Calculated properties

Within r²SCAN+D3(BJ), ordered KGaS1.5Te0.5 (P3m1, no. 156) (at p = 1 GPa) is found to have an atomic volume of 28.6 Å^3/atom.
Within GAM, MgSc2Se4 (I-42m, no. 121) is found to have an atomic volume of 31.3 Å^3/atom.
Within r²SCAN+rVV10, WTe3Se8 (R-3m, no. 166) (at p = 3 GPa) is found to have an atomic volume of 25.1 Å^3/atom.
γ-InSe was studied in r²SCAN+D3(BJ), where its atomic volume equals 29.6 Å^3/atom.
Within r2SCAN, ScSn2 (Cmcm) is found to have an atomic volume of 23.6 Å^3/atom.
ordered Zn0.5Hg0.5S (P-4m2, no. 115) was studied in r2SCAN, where its atomic volume equals 22.6 Å^3/atom.
Zr3NiO (Cmcm, no. 63) was studied in PBEsol, where its atomic volume equals 15.6 Å^3/atom.
ordered Cd0.2Hg0.4Zn0.4Te (R3m, no. 160) was studied in LDA, where its atomic volume equals 30.9 Å^3/atom.
Nb2WMoC4 (P3m1) was studied in LDA, where its atomic volume equals 10.6 Å^3/atom.
Within r²SCAN+D3(BJ), Sc2SSe2 (C2/m, no. 12) is found to have an atomic volume of 22.6 Å^3/atom.
ScSi2 (P21/m, no. 11) was studied in PBEsol, where its atomic volume equals 16.2 Å^3/atom. Measurements on ScSi2 (P6/mmm) find a volume of 15.02 Å³/atom (diffraction).
InGa2AlSbP3 (Pm) was studied in PET-OMAD-S (machine-learned potential), where its atomic volume equals 23.3 Å^3/atom.
AlSb was studied in PET-MAD-S 1.6 (machine-learned potential), where its atomic volume equals 29.6 Å^3/atom. In the lab, AlSb (F-43m) shows a volume of 28.86 Å³/atom (diffraction).
Within LDA, W4Mo2C3Si3 (P3m1) is found to have an atomic volume of 12.2 Å^3/atom.
Within r2SCAN, MoRu3RhAl3 (Amm2, no. 38) is found to have an atomic volume of 13.7 Å^3/atom.
CuPO2 (I-42d, no. 122) was studied in MACE-MPA-0 (machine-learned potential), where its atomic volume equals 11.8 Å^3/atom.
Within r2SCAN, Mg2Zn3SSe4 (R3m) (+1.6% biaxial strain in the (10-10) plane) is found to have an atomic volume of 23.8 Å^3/atom.
Within r2SCAN, hexagonal Mn3Ge (P63/mmc) (-2.4% biaxial strain in the (11-20) plane) is found to have an atomic volume of 13.6 Å^3/atom.
Within r²SCAN+D4, Rb4AuBr3 (Cmmm, no. 65) is found to have an atomic volume of 41.2 Å^3/atom.
Li3P (Pm-3n, no. 223) was studied in LDA, where its atomic volume equals 12.8 Å^3/atom. Experiment gives Li3P (P63/mmc) a volume of 14.63 Å³/atom (167 K, diffraction).
Within AM05, NbVW (P4/nmm) is found to have an atomic volume of 15.3 Å^3/atom.
Ta2W3Ti4 (P-3m1, no. 164) was studied in MACE-MPA-0 (machine-learned potential), where its atomic volume equals 16.6 Å^3/atom.
Within AM05, Mo2AlRh (Pmm2, no. 25) is found to have an atomic volume of 14.6 Å^3/atom.
Within PBEsol, V6RuMo (Amm2, no. 38) is found to have an atomic volume of 13.2 Å^3/atom.
SrZrPd2 (P4/mmm, no. 123) (-1% isotropic strain within the (001) plane) was studied in r2SCAN (remark: doubtful: the k-mesh, or the interpolation on it, may be too coarse), where its atomic volume equals 21.8 Å^3/atom.
Zr4C3N (P4/mmm) was studied in r2SCAN, where its atomic volume equals 12.8 Å^3/atom.
Within PBEsol, Ga7PSb6 (I-4m2, no. 119) is found to have an atomic volume of 27.2 Å^3/atom.
chalcostibite CuSbS2 (-1.5% isotropic strain within the (001) plane) was studied in r2SCAN, where its atomic volume equals 20.6 Å^3/atom. Measurements on unstrained CuSbS2 (Pnma) find a volume of 20.69 Å³/atom (diffraction).
Within PBEsol, double perovskite Ba2ScSbO6 is found to have an atomic volume of 13.7 Å^3/atom.
La2GaAl2Ge (Amm2, no. 38) was studied in r2SCAN, where its atomic volume equals 24.1 Å^3/atom.
RhPd2In3 (P4/mmm, no. 123) was studied in PET-MAD-S 1.6 (machine-learned potential), where its atomic volume equals 17.2 Å^3/atom.
rhombohedral BN was studied in GFN1-xTB (tight binding), where its atomic volume equals 9.2 Å^3/atom. In experiments on BN (F-43m), the volume is 5.91 Å³/atom (diffraction).